First-principles data

1. hexagonal NiS: DFT (PBEsol) ρ_0λ within the basal plane 13.90 10⁻¹⁶ Ω m², ρ_0λ along c 6.877 10⁻¹⁶ Ω m²
2. LiPtAl2 (Fm-3m): DFT (PBEsol) volume 13.8 Å3/atom; vs experiment: volume 13.44 Å³/atom (diffraction)
3. GaAlN2 (P4/nmm): DFT (PBEsol) (remark: doubtful) electron effective mass m* 0.32 m₀
4. ZrTaAl2 (P4/mmm): DFT (PBEsol) volume 17.5 Å3/atom
5. MgAlSi (P4/nmm): PET-OMAD-S (machine-learned potential) VRH shear modulus G 19.31 GPa, Hill-averaged Young's modulus 52.35 GPa, second-order elastic constant C11 89.27 GPa, second-order elastic constant C12 34.99 GPa, second-order elastic constant C13 51.68 GPa, second-order elastic constant C33 93.26 GPa
6. CaCu2Si2 (I4/mmm): DFT (PBEsol) second-order elastic constant C33 186.9 GPa, second-order elastic constant C44 64.89 GPa, ν_H 0.257, longitudinal wave velocity of the polycrystalline aggregate 6.208 km/s, speed of sound (shear waves, polycrystal) 3.548 km/s, θ_D^el 467.8 K
7. B1 LiCl, at a pressure of 7.5 GPa: DFT (PBEsol) volume 13.9 Å3/atom; vs experiment: LiCl (Fm-3m) at ambient pressure: volume 17.00 Å³/atom (diffraction)
8. In2AlN3 (P3m1): DFT (PBEsol) (remark: without LO-TO splitting) top zone-centre optical mode 733 cm⁻¹
9. HfNbC2 (R-3m): MACE-MPA-0 (machine-learned potential) lowest zone-center optical phonon frequency (negative if imaginary) 129.5 cm⁻¹
10. LiMgAs (F-43m): DFT-LDA reciprocal of the direction-averaged inverse hole effective mass 0.281 m₀
11. CsO3Br (R3m): HSE06 hybrid DFT calculated bandgap energy 5.51 eV
12. wurtzite CdSe (P63mc): DFT-LDA calculated bandgap energy 0.41 eV; vs experiment: band gap 1.7 eV (hexagonal)
13. ZrRuPtSi2 (I-4m2): PET-OMat-S (machine-learned potential) VRH shear modulus G 85.19 GPa, Hill-averaged Young's modulus 221.8 GPa, second-order elastic constant C11 290.8 GPa, second-order elastic constant C12 157.9 GPa, second-order elastic constant C13 112.0 GPa, second-order elastic constant C33 331.7 GPa
14. Sc3BPb (Pm-3m): DFT-LDA volume 19.1 Å3/atom; vs experiment: volume 19.75 Å³/atom (diffraction)
15. β-Y2Si2O7 (C2/m): DFT (PBEsol) a-axis length 6.854 Å, b-axis length 8.966 Å, lattice constant c 4.740 Å, volumetric mass density 4.030 g/cm^3, nearest-neighbor distance averaged over all atoms 1.746 Å, β angle of the conventional unit cell 101.8 °; vs experiment: a = 6.875, b = 8.97, c = 4.721 Å (powder diffraction, on the paper's own axes), density 4.05 g/cm³ (keiviite, monoclinic, thortveitite group)
16. TaMo3 (Cmmm): DFT (PBEsol) bulk modulus 262 GPa